Computed values

trigonal La<sub>3</sub>Ga<sub>5</sub>SnO<sub>14</sub> (space group No. 150); DFT-PBEsol; computed E<sub>gap</sub> 3.41 eV [lab value: band gap 4.6 eV (UV-vis absorption edge)]
monoclinic SnPt<sub>2</sub>O<sub>6</sub> (space group No. 12), freestanding sheet, 1L; rVV10; computed E<sub>gap</sub> 1.67 eV
cubic MgAgSn (1 1 0) surface (space group No. 216), 9.1 Å thick layer; hybrid DFT (HSE06); computed E<sub>gap</sub> 0.00 eV
ZrCo<sub>2</sub>Ni<sub>4</sub>, thin film exposing the (101) face, roughly 11 angstroms thick, using the ordered phase's crystallographic axes, outermost nickel atoms replaced by platinum; hybrid DFT (HSE06); computed E<sub>gap</sub> 0.00 eV
rhombohedral TiPt<sub>2</sub>Al<sub>4</sub> (10-11) surface (space group No. 166), 10.9 Å thick layer; DFT (LDA); computed E<sub>gap</sub> 0.00 eV
monoclinic ZrTiSe<sub>4</sub> (space group No. 12), freestanding sheet, number of layers: 2; DFT (r2SCAN); computed E<sub>gap</sub> 0.15 eV
hexagonal Zr<sub>3</sub>NiCu<sub>2</sub>Al<sub>3</sub> (10-10) surface (space group No. 189), 11.2 Å thick layer; hybrid DFT (HSE06); computed E<sub>gap</sub> 0.00 eV
InRhO<sub>3</sub> perovskite (0 0 1) surface, 7.9 Å thick layer; hybrid DFT (HSE06); computed E<sub>gap</sub> 1.93 eV
rhombohedral V<sub>2</sub>WMo<sub>2</sub> (10-11) surface (space group No. 166), 10.8 Å thick layer; DFT (r2SCAN); computed E<sub>gap</sub> 0.00 eV
Nb<sub>2</sub>C, thin film exposing the (010) face, thickness of about 8 Å, with substitution of the outermost Nb by V; hybrid DFT (HSE06); computed E<sub>gap</sub> 0.00 eV
orthorhombic Zr<sub>2</sub>TiN (1 0 0) surface (space group No. 71), 6.6 Å thick layer; DFT-PBEsol; computed E<sub>gap</sub> 0.00 eV
MnNi5, (10-10) film, about 7 Å thick ({11-20} on the underlying hexagonal axes), with Co for the outermost Ni; DFT (r2SCAN); computed E<sub>gap</sub> 0.00 eV
monoclinic Pb<sub>3</sub>SSe<sub>2</sub> (0 1 0) surface (space group No. 11), 4.3 Å thick layer; hybrid DFT (HSE06); computed E<sub>gap</sub> 2.24 eV
monoclinic Au<sub>2</sub>Rh<sub>2</sub>Ge<sub>2</sub>Se<sub>7</sub>S (space group No. 8); GW (G0W0@r²SCAN); computed E<sub>gap</sub> 0.69 eV
CoNiInSb (space group P21), (001) surface, 15.3 Å film; hybrid DFT (HSE06); computed E<sub>gap</sub> 0.00 eV
Sc4CSn2 (space group I4/mmm), (001) surface, 22.2 Å film; DFT (r2SCAN); computed E<sub>gap</sub> 0.00 eV